NbTe₂ (space group Pa3̄) by optB86b-vdW (remark: doubtful: it includes the strain energy of another functional's geometry) → ΔHf -0.05 eV per atom
TiMoCN (space group P3m1) by rSCAN (remark: doubtful: it includes the strain energy of another functional's geometry) → ΔHf -0.68 eV per atom
Al4P3Sb (space group Cm) by GGA-PBE → ΔHf -0.48 eV per atom
WMoSe₂Te₂ (space group P3m1) by vdW-DF2 (remark: doubtful: it includes the strain energy of another functional's geometry) → ΔHf -0.13 eV per atom
NbW2MoS8 (space group Pmm2) by GGA-PBE (remark: doubtful: it includes the strain energy of another functional's geometry) → ΔHf -0.91 eV per atom
PbTe (space group Pm3̄m) by MACE-MPA-0 (machine-learned potential) → ΔHf -0.21 eV per atom; vs lab value: PbTe (Fm-3m): formation enthalpy = -70.6 kJ/mol (at 298 K)
Sr₂HfPbO₆ (space group P4/mmm) by LAK (remark: doubtful: it includes the strain energy of another functional's geometry) → ΔHf -2.78 eV per atom
MoCoAl10 (space group R-3) by PET-OMat-S (machine-learned potential) → ΔHf -0.16 eV per atom
Ge₈Se₇Te (space group C2/m) by PET-OMAD-S (machine-learned potential) → ΔHf -0.22 eV per atom
Na₂V₂O₅F₂ (space group C2/c) by PBE+U → ΔHf -2.53 eV per atom
SrAl₂HfO₆ (space group R32) by GGA-PBEsol (remark: doubtful: it includes the strain energy of another functional's geometry) → ΔHf -3.11 eV per atom
Mo₅RuAl₂ (space group P4̄m2) by SCAN (remark: doubtful: it includes the strain energy of another functional's geometry) → ΔHf -0.27 eV per atom